Simulation summary

GdSb in Fm-3m was studied in r2SCAN+rVV10, where its size of the spin moment per gadolinium atom with spin-orbit interaction included equals 7.06 μB.

Cs<sub>7</sub>Ca<sub>4</sub>(N<sub>3</sub>)<sub>15</sub> in P-1 was studied in r2SCAN with spin–orbit coupling, where its valence-band spin splitting Δ<sub>v</sub> equals 0.00 meV, its valence-band spin-splitting strength α<sub>v</sub> equals 0.00 eV Å, its spin splitting of the conduction band equals 0.00 meV and its conduction-band spin-splitting constant α equals 0.00 eV Å.

Y4PdTe2Se in P2/m was studied in r2SCAN+rVV10, where its Y 4d orbital occupancy per atom equals 2.1, its barycentre of the filled part of the Y 4d band referenced to the Fermi energy equals -2.86 eV, its Pd 4d orbital occupancy per atom equals 9.2, its barycentre of the filled part of the Pd 4d band referenced to the Fermi energy equals -3.63 eV, its Te 5s orbital occupancy per atom equals 1.6 and its barycentre of the filled part of the Te 5s band referenced to the Fermi energy equals -12.45 eV.

La<sub>5</sub>Co<sub>2</sub>Al<sub>2</sub> in Pbam was studied in r2SCAN meta-GGA, where its C44 equals 33.4 GPa, its C55 equals 36.8 GPa and its C66 equals 31.6 GPa.

La<sub>2</sub>Pd<sub>4</sub>ZnAl<sub>3</sub> in P-4m2 was studied in r2SCAN meta-GGA (remark: metallic, and in good metals electrons carry most of the heat), where its B/G equals 10.0, its longitudinal wave velocity equals 4.00 km s⁻¹, its S-wave velocity V<sub>S</sub> equals 1.19 km s⁻¹, its Debye sound velocity v<sub>D</sub> equals 1.35 km s⁻¹, its Debye temperature equals 149 K and its minimum lattice thermal conductivity κ<sub>min</sub> equals 0.49 W/mK.

CaCoSn<sub>3</sub> in I4mm was studied in r2SCAN meta-GGA, where its average QTAIM atomic volume of Ca equals 15.4 Å^3, its average QTAIM atomic volume of Co equals 17.3 Å^3 and its average QTAIM atomic volume of Sn equals 28.1 Å^3.

Within r2SCAN+rVV10, C14H10ClN3S in P-1 is found to have a C11 of 12.2 GPa, a C12 of 9.0 GPa, a C13 of 6.5 GPa, a C22 of 21.7 GPa, a C23 of 4.9 GPa and a C33 of 12.3 GPa.

Within r2SCAN meta-GGA, ScIr<sub>4</sub>B in P6/mmm is found to have an enthalpy of formation of -0.4 eV atom⁻¹.

Within r2SCAN+rVV10, C<sub>8</sub>H<sub>7</sub>CuF<sub>3</sub>N<sub>4</sub>O<sub>4</sub>S in Cc is found to have an average QTAIM atomic volume of F of 14.9 Å^3.

Within HSE06 hybrid DFT, Sr<sub>2</sub>CdBiSb in Cmc2<sub>1</sub> is found to have a calculated lowest direct bandgap of 0.70 eV, a calculated band-gap energy (incl. SOC) of 0.30 eV and a calculated SOC-corrected minimum direct gap of 0.30 eV.

Pu2Br4Cl in R-3m was studied in r2SCAN+rVV10, where its enthalpy of formation equals -2.0 eV atom⁻¹.

Within r2SCAN meta-GGA, NaLi<sub>3</sub>Th<sub>2</sub>Se<sub>6</sub> in C2/m is found to have an average QTAIM atomic volume of Na of 9.4 Å^3, an average QTAIM atomic volume of Li of 4.3 Å^3, an average QTAIM atomic volume of Th of 22.0 Å^3 and an average QTAIM atomic volume of Se of 38.7 Å^3.

Ag3PuCl8 in C2/m was studied in r2SCAN+rVV10, where its average QTAIM atomic volume of Ag equals 18.3 Å^3, its average QTAIM atomic volume of Pu equals 17.8 Å^3 and its average QTAIM atomic volume of Cl equals 28.4 Å^3.

Mo2NCl8 in P2/c was studied in r2SCAN+U+rVV10, where its magnetization M equals 0.0 μB/atom.

Within r2SCAN+rVV10, CdI2-type SnSe<sub>2</sub> is found to have a B/G of 1.64, a longitudinal wave velocity of 3.20 km s⁻¹, a S-wave velocity V<sub>S</sub> of 1.86 km s⁻¹, a Debye sound velocity v<sub>D</sub> of 2.06 km s⁻¹, a Debye temperature of 206 K and a minimum lattice thermal conductivity κ<sub>min</sub> of 0.43 W/mK. In experiments on it, the Debye temperature is 180 K (1T, CdI2-type, powder, calorimetric, low-temperature heat capacity).

AuAsTe in Ima2 was studied in r2SCAN+rVV10, where its calculated band-gap energy (incl. SOC) equals 0.00 eV.